Within HSE06@PBE, a two-dimensional crystal of 3R-WS₂ in R3m, no. 160 (2-layer) is found to have a calculated electronic band gap of 1.89 eV. In experiments on WS2 (R3m), the optical gap is 2.02 eV (film, 1 layer, photoluminescence band centre).

spinel Mg₂SiO₄ was studied in DFT-PBEsol, where its calculated electronic band gap equals 4.88 eV. As measured, Mg2SiO4 (Pnma) has an optical gap of 8.4 eV (optical absorption and reflectivity).

Within DFT-PBEsol, a (110)-cut slab of ZrSnS₄ (thickness ≈ 8 Å, indexed as {100} in the underlying cubic cell, Se substituted for the outermost S) is found to have a calculated electronic band gap of 0.73 eV.

Within DFT-PBE, the (100) surface of ordered Si₀.₅Ge₀.₅ in I-4m2, no. 119 (5.9 Å thick hydrogen-passivated film) is found to have a calculated electronic band gap of 1.49 eV. When Si0.5Ge0.5 (alloy, amorphous) is measured, the optical gap is 1.45 eV (film, hydrogenated a-Si,Ge:H, about 50 at.% Ge, glow discharge, Tauc plot).

Within rSCAN, Cu₁₂Sn₂SiGe in Fmm2, no. 42 is found to have a calculated electronic band gap of 0.00 eV.

The (010) surface of TiW₅ in Cmmm, no. 65 (t_film = 13.5 Å) was studied in DFT-PBEsol, where its calculated electronic band gap equals 0.00 eV.

WSSe in R3m, no. 160 was studied in DFT-PBE, where its calculated electronic band gap equals 0.83 eV. In the lab, WSSe (R3m) shows an optical gap of 1.77 eV (film, 1 layer, 295 K, micro-photoluminescence peak).

The (100) surface of LiSnSb in Cmc2₁, no. 36 (t_film = 4.3 Å) was studied in DFT-PBE, where its calculated electronic band gap equals 0.00 eV.

Within HSE06@PBE, the (001) surface of LiAgF4 in P21/c (8.1 Å film) is found to have a calculated electronic band gap of 3.26 eV.

Within HSE06@PBE, a two-dimensional crystal of α-HfNBr (1L nanosheet) is found to have a calculated electronic band gap of 3.36 eV.

Within r2SCAN+SOC, a (110)-cut slab of LaSe (thickness t ≈ 8 Å) is found to have a calculated electronic band gap of 0.00 eV.

Within RPBE, Si2N2O in Cmc21 is found to have a calculated electronic band gap of 5.51 eV.